Calculated properties

formula	symmetry	system	method	remark	result	experiment
BaSr	P63/mmc	K substituting for Ba, 1 in 18	HSEsol	-	density of states within about 0.4 eV of the Fermi energy 1.189 states/eV per atom	-
δ′-strontium metasilicate	#14	point defect Ga_Si (site 1 of 2), 1 in 8	HSE06 hybrid DFT	-	theoretical largest eigenvalue gap in the neighborhood of the Fermi level 4.342 eV; theoretical E_gap (HOMO-LUMO) 1.824 eV; total spin magnetic moment of the cell 1 Bohr magnetons; maximum local spin moment 0.783 Bohr magnetons	-
InAu2Sb	P-6m2	(11-20) surface, 6.5 Å film	DFT-LDA	doubtful: it includes the strain energy of another functional's geometry	surface energy σ 1.0 J m⁻²	-
Ti3Nb2Ru5 (110)	#123	8.7 Å film	SOGGA	-	E_vac − EF 4.5 eV	-
Tl2Fe3S4	#12	neutral point defect Fe_Tl, 36-atom cell	r2SCAN meta-GGA	-	density of states within about 0.4 eV of the Fermi energy 0.442 states/eV per atom; degree of spin polarisation around EF -23.29 %; total spin magnetic moment of the cell 48.95 Bohr magnetons; maximum local spin moment 3.411 Bohr magnetons	-
Ta2NbWS8	P3m1	-	MGGAC	-	density of states within about 0.4 eV of the Fermi energy 0.502 states/eV per atom	-
zircon lutetium vanadate	-	-	HSE06 hybrid DFT	-	theoretical lowest direct band-gap energy E_dir 4.589 eV	optical gap 3.76 eV (at an unstated temperature, by optical absorption, on a single crystal)
Pd3Au4Bi	I4/mmm	Ag substituting for Pd (next to 8 Au and 4 Pd), 1 in 15	MACE-MPA-0 (machine-learned potential)	-	substitution energy E_sub 0.1 eV	-
Zn3Ta2O8	#15	point defect Ga_Zn (site 2 of 2), 1 in 6	HSE06 hybrid DFT	-	substitution energy E_sub 1.6 eV	-
WMoRu6	P-3m1	(10-10) surface, 9.4 Å film	r2SCAN meta-GGA	-	E_vac − EF 4.4 eV	-
TaSnS4	#12	free-standing 2D crystal, 1 layer	HSE06+D3(BJ)	-	theoretical electronic band gap 0.0 eV	-
La2Ni2AsP	P-6m2	(11-20) surface, 4.1 Å film	HSE06 hybrid DFT	-	theoretical lowest direct band-gap energy E_dir 0.973 eV	-
Ta3VCr2Co2	#107	-	HSE06 hybrid DFT	-	density of states within about 0.4 eV of the Fermi energy 0.612 states/eV per atom	-
In2Ga3As2Sb3	#44	-	DFT (PBEsol)	-	heat of formation -0.1 eV per atom	-
Zr2ZnN	R-3m	(11-20) surface, 9.8 Å film	DFT (PBEsol)	-	E_vac − EF 3.2 eV	-
YbPb3 (111)	#221	11.1 Å film	r2SCAN+SOC	-	theoretical electronic band gap 0.0 eV	bulk YbPb3 (L1_2, Pm-3m): band gap 0 eV (a metal, no gap)